PrNiP₄ (Pbam, orthorhombic) | PBE (remark: 4f levels left out) | calculated E_CBM − E_VBM over the mesh k-points only (may exceed the true Eg, taken as 0 if below 0.1 eV): 0.00 eV
WMoTe4 (Pmmn), -0.75% uniaxial strain along [001] | rVV10 | wavenumber of the lowest-lying optical phonon at the Brillouin zone centre (negative if imaginary): 21.81 cm^-1
Mg4GeSiO8 (F-43m) | SCAN | directionally averaged hole effective mass (harmonic mean): 2.086 m₀
PdSe (palladium(II) selenide) (Fm3̄m, cubic) | PBEsol | volume per atom: 17.6 A^3/atom; vs experiment: PdSe (P42/mbc): volume 19.50 Å³/atom (153 K, diffraction)
AsSb (R3m, rhombohedral) | PBEsol | D_calc: 6.521 g/cc | mean NN distance: 2.736 angstrom | lattice constant a: 4.063 angstrom | unit-cell parameter c: 10.51 angstrom | mean distance between the arsenic site and the 6 closest atoms: 2.941 angstrom; vs experiment: a = 4.066, c = 10.889 Å (single crystal, 295 K, single-crystal X-ray diffraction); AsSb (allemontite, R-3m): density 6.277 g/cm³ (X-ray cell)
cubic Laves phase Be₂Ta, under 12 GPa | PET-OMAD-S (machine-learned potential) | wavenumber of the lowest-lying optical phonon at the Brillouin zone centre (negative if imaginary): 177.2 cm^-1
Sc₂O₃ (scandium(III) oxide) (C2/m, monoclinic) | PBEsol | CBM effective mass: 2.45 m₀
ordered Hf₀.₅Ti₀.₅O₂ (I4̄m2, tetragonal), applied [110]–[001] shear of +0.75% | rSCAN (remark: doubtful) | directionally averaged hole effective mass (harmonic mean): 2.622 m₀
2H delafossite copper(I) aluminate | PBEsol | volume per atom: 9.9 A^3/atom; vs experiment: volume 9.99 Å³/atom (diffraction)
ordered Sn₀.₅Si₀.₅O₂ (Cmmm, orthorhombic), +0.8% strain applied along the [100] axis | GW (G₀W₀@PBE) | calculated energy band gap: 4.05 eV
SnPF (P6̄m2, hexagonal) | WC | volume per atom: 16.4 A^3/atom
BaS (barium sulphide) (P6₃/mmc, hexagonal), +2.4% strain applied along the [11̄00] axis | r2SCAN (remark: without LO-TO splitting) | highest phonon wavenumber at q = 0 (without LO–TO splitting): 230 cm^-1; vs experiment: unstrained BaS (Fm-3m): highest zone-centre phonon 150 cm⁻¹ (infrared reflection TO mode)
rhombohedral perovskite lanthanum manganite | PBE | ΔHf: -2.62 eV per atom; vs experiment: LaMnO3 (Pnma): formation enthalpy -1425 kJ/mol (298.15 K, experimental standard enthalpy)
PtTe₂ (platinum ditelluride), 2D form | PBEsol | EA: 4.07 eV
GeSc₂TeS₃ (Imm2, orthorhombic) | PET-OMat-S (machine-learned potential) | volume per atom: 23.2 A^3/atom
BaSrTi₂O₆ (BST50) (P4/mmm, tetragonal), -1.6% strain applied along the [110] axis | CHGNet 0.3.0 (machine-learned potential) | strain energy: 2.257 meV per atom | σ (uniaxial, tension positive): -3.640 GPa
Ag₂Sb (R3̄m, rhombohedral) | PET-OMAD-S (machine-learned potential) | polycrystalline shear modulus in the Voigt-Reuss-Hill approximation: 21.37 GPa | VRH Young's modulus: 59.05 GPa | elastic constant C11: 102.0 GPa | elastic constant C12: 70.48 GPa | elastic constant C13: 70.31 GPa | elastic constant C33: 127.7 GPa
RuMo₂Si₆ (P3̄m1, trigonal), under 6 GPa | r2SCAN | volumetric strain: -3.197 %
ordered ZnSe₀.₂₅Te₀.₇₅ (I4̄2m, tetragonal) | PET-MAD-S 1.6 (machine-learned potential) | wavenumber of the lowest-lying optical phonon at the Brillouin zone centre (negative if imaginary): 63.49 cm^-1
InGaO3 (R-3) | PBEsol | CBM effective mass: 0.18 m₀
HfAu2 (I4/mmm), at 8 GPa | PBE | volume per atom: 17.9 A^3/atom
ZrTaCN (P3m1, trigonal), under biaxial strain of -1.5% in the (0001) plane, other dimensions fixed | PBEsol | electronic density of states near the Fermi level (within about 0.2 eV): 0.226 states/eV per atom | mean Fermi speed: 5.473 10⁵ m/s
BiSbSeTe₂ (R3m, rhombohedral), under 6 GPa | PET-MAD-S 1.6+D3(BJ) (machine-learned potential) | volume per atom: 28.0 A^3/atom
GeSSe, sheet, on the lattice of SnSSe | PBE | EA: 5.90 eV